Computed values

At the LAK level, HfMoCN [Pm] (+1.5% biaxial strain in the (001) plane) shows a DOS near EF (about ±0.4 eV) of 0.323 states/eV per atom.
As measured, ZnS (P63mc) has a band gap of 3.91 eV (2H, 2 K, gap at Gamma). At the PBE+D3(BJ) level, wurtzite ZnS [P63mc] shows a calculated energy band gap of 2.2 eV.
At the PBEsol level, Zn2SSe [P3m1] shows a volume per atom of 21 Å3/atom.
At the r2SCAN+rVV10 level, Sc2CaHfO6 [R-3] (at 3 GPa) (remark: doubtful) shows an electron band mass of 1.44 m_e.
According to PBE, GaVS4 [Cmcm] (+1.6% biaxial strain in the (001) plane) has a calculated Eg (direct) of 0.669 eV.
At the r²SCAN level, CoNi2B3 [C2/m] shows a volume per atom of 8 Å3/atom.
At the SevenNet-l3i5 (machine-learned potential) level, titanium orthosilicate [Cmmm] shows a volume per atom of 9 Å3/atom.
As measured, NbSnS2 (P63/mmc) at ambient pressure has a = 3.324, c = 17.37 Å (diffraction) and a density of 5.51 g/cm³ (X-ray density, X-ray powder diffraction). According to r²SCAN, NbSnS2 [P6_3/mmc] (at a pressure of 3 GPa) has a cell parameter a of 3.299 Å, a cell length c of 17.23 Å, a mass per unit volume of 5.638 g cm⁻³, a mean nearest-neighbor separation of 2.533 Å, a shortest Nb nearest-neighbour distance of 2.461 Å and a distance from niobium to the furthest atom in its first coordination sphere of 2.461 Å.